First-principles data

| crystal | symmetry | theory | K$_0$ [GPa] | measured |
|---|---|---|---|---|
| Na$_2$SrI$_4$ | C2/m | DFT (PBEsol) | 12 | - |
| ZrCdGa$_2$ | P4/mmm | HSE06 hybrid DFT | 100 | - |
| LiHg2TlSe2O2 | C2 | MACE-MPA-0 (machine-learned potential) | 49 | - |
| Nb$_3$Ta$_4$Mo | P4/mmm | DFT (PBEsol) | 206 | - |
| Ti$_2$NbIn | Fm-3m | DFT (PBEsol) | 136 | - |
| LiCa$_2$AgCl$_6$ | R3 | PET-MAD-S 1.6 (machine-learned potential) | 33 | - |
| Sr$_2$AlO$_3$H | I4mm | SevenNet-0 (machine-learned potential) | 87 | - |
| W2IrCo | Pmmm | PET-OMat-S (machine-learned potential) | 287 | - |
| B2NP | Pmc21 | PET-OMAD-S (machine-learned potential) | 221 | - |
| TiTa$_2$W$_5$ | I4/mmm | DFT (PBEsol) | 265 | - |
| Sr$_2$NiAuP$_2$ | P-6m2 | PET-OMat-S (machine-learned potential) | 70 | - |
| PdCoIn$_2$ | Fm-3m | HSE06 hybrid DFT | 109 | - |
| Cu7P | Fm-3m | PET-MAD-S 1.6 (machine-learned potential) | 143 | - |
| TiLi2 | P6/mmm | DFT (PBEsol) | 38 | - |
| Sr$_2$YLaIr | P4/mmm | HSE06 hybrid DFT | 36 | - |
| Cd$_2$Zn$_2$S$_3$Se | Pm | PET-OMat-S (machine-learned potential) | 57 | - |
| LaPtCu$_4$ | P-6m2 | DFT (PBEsol) | 132 | - |
| Ca3At2I4 | P-1 | PET-MAD-S 1.6+D3(BJ) (machine-learned potential) | 13 | - |
| MgAgAl | Cmcm | DFT (PBEsol) | 72 | - |
| PbSi$_5$C$_2$ | Amm2 | HSE06 hybrid DFT | 104 | - |
| La$_2$PtAu | P4/mmm | PET-OMat-S (machine-learned potential) | 73 | - |
| SrMgCu$_2$Zn$_2$ | P-3m1 | DFT (PBEsol) | 59 | - |
| fluorite-type PtSn$_2$ | - | PET-OMAD-S (machine-learned potential) | 93 | - |
| InNbO4 | P2/c | PET-OMAD-S (machine-learned potential) | 168 | bulk modulus = 179 GPa (powder, synchrotron X-ray diffraction under pressure) |